{"compound": "Na2LaO6I", "space_group": "R-3", "system": "+2% biaxial strain in the (11-20) plane", "method": "r²SCAN", "remark": "without LO-TO splitting", "top optical phonon [cm-1]": 739}
{"compound": "rock-salt AgCl", "space_group": "Fm-3m", "system": "+0.8% uniaxial strain along [111]", "method": "r²SCAN", "remark": "without LO-TO splitting", "top optical phonon [cm-1]": 117, "expt.": "unstrained AgCl (Fm-3m): highest zone-centre phonon = 119 cm⁻¹ (25 K, far-infrared reflection)"}
{"compound": "trigonal elemental sulfur", "space_group": "No. 154", "system": "+3.6% shear, axes [1-100] and [11-20]", "method": "rVV10", "remark": "without LO-TO splitting", "top optical phonon [cm-1]": 472, "expt.": "unstrained S (orthorhombic (rhombic), Fddd): highest zone-centre phonon = 473 cm⁻¹ (polycrystal, 300 K, Raman-active Ag internal mode, Raman scattering)"}
{"compound": "tetragonal SnTi2LaC", "space_group": "No. 123", "method": "r²SCAN", "remark": "doubtful: the cells may be in different spin or electronic states, so their differences needn't come from the stated change; without LO-TO splitting", "top optical phonon [cm-1]": 470}
{"compound": "BClBrI", "space_group": "P21/m", "system": "at 3 GPa", "method": "r2SCAN+D3(BJ)", "remark": "without LO-TO splitting", "top optical phonon [cm-1]": 887}
{"compound": "orthorhombic WHf2N3", "space_group": "No. 71", "method": "GGA-PBEsol", "remark": "without LO-TO splitting", "top optical phonon [cm-1]": 560}
{"compound": "Hf2Ta2CN3", "space_group": "Pmmm", "method": "PET-MAD-S 1.6 (machine-learned potential)", "remark": "without LO-TO splitting", "top optical phonon [cm-1]": 654}
{"compound": "tetragonal NiNb2", "space_group": "No. 140", "system": "+1.6% biaxial strain parallel to (100)", "method": "MACE-MPA-0 (machine-learned potential)", "remark": "without LO-TO splitting", "top optical phonon [cm-1]": 237}
{"compound": "tetragonal AuMoTiHf", "space_group": "No. 99", "method": "MACE-MPA-0 (machine-learned potential)", "remark": "without LO-TO splitting", "top optical phonon [cm-1]": 210}
{"compound": "monoclinic Ga2Fr2Sb2O", "space_group": "No. 12", "method": "r²SCAN", "remark": "without LO-TO splitting", "top optical phonon [cm-1]": 634}
{"compound": "SnSi3", "space_group": "P-3m1", "method": "SG4", "remark": "without LO-TO splitting", "top optical phonon [cm-1]": 470}
{"compound": "cubic SnAu4Zn3", "space_group": "No. 229", "method": "PET-OMat-S (machine-learned potential)", "remark": "without LO-TO splitting", "top optical phonon [cm-1]": 159}
{"compound": "trigonal BiSF", "space_group": "No. 156", "method": "r2SCAN+D3(BJ)", "remark": "without LO-TO splitting", "top optical phonon [cm-1]": 290}
{"compound": "orthorhombic Zn2ZrMg", "space_group": "No. 38", "method": "GGA-PBEsol", "remark": "without LO-TO splitting", "top optical phonon [cm-1]": 252}
{"compound": "hexagonal BeKSb", "space_group": "No. 194", "method": "GGA-PBEsol", "remark": "without LO-TO splitting", "top optical phonon [cm-1]": 505}
{"compound": "orthorhombic Li3SbSe2Te2", "space_group": "No. 35", "method": "GAM", "remark": "without LO-TO splitting", "top optical phonon [cm-1]": 320}
{"compound": "orthorhombic PbBa2F6", "space_group": "No. 71", "method": "GGA-PBEsol", "remark": "without LO-TO splitting", "top optical phonon [cm-1]": 308}
{"compound": "rhombohedral Al3In2N4Sb", "space_group": "No. 160", "method": "SevenNet-l3i5 (machine-learned potential)", "remark": "doubtful: it relaxed to a cell whose proportions differ from the given one's by over 8%; without LO-TO splitting", "top optical phonon [cm-1]": 679}
{"compound": "orthorhombic CuRb3I2", "space_group": "No. 71", "system": "+0.5% biaxial strain parallel to (001)", "method": "MACE-MPA-0 (machine-learned potential)", "remark": "without LO-TO splitting", "top optical phonon [cm-1]": 78}
{"compound": "orthorhombic CuIr2Y2", "space_group": "No. 71", "method": "GGA-PBEsol", "remark": "without LO-TO splitting", "top optical phonon [cm-1]": 221}
{"compound": "cubic Cu7Si", "space_group": "No. 225", "system": "+1% [110] uniaxial strain", "method": "LDA", "remark": "without LO-TO splitting", "top optical phonon [cm-1]": 327}
{"compound": "cubic AlPdZrLi", "space_group": "No. 216", "method": "vdW-DF-cx", "remark": "without LO-TO splitting", "top optical phonon [cm-1]": 420}
{"compound": "InPb", "space_group": "P4/mmm", "system": "on the lattice of InSn", "method": "r²SCAN", "remark": "without LO-TO splitting", "top optical phonon [cm-1]": 87}
{"compound": "tetragonal KFr2SbH2F4", "space_group": "No. 139", "method": "GGA-PBEsol", "remark": "without LO-TO splitting", "top optical phonon [cm-1]": 1165}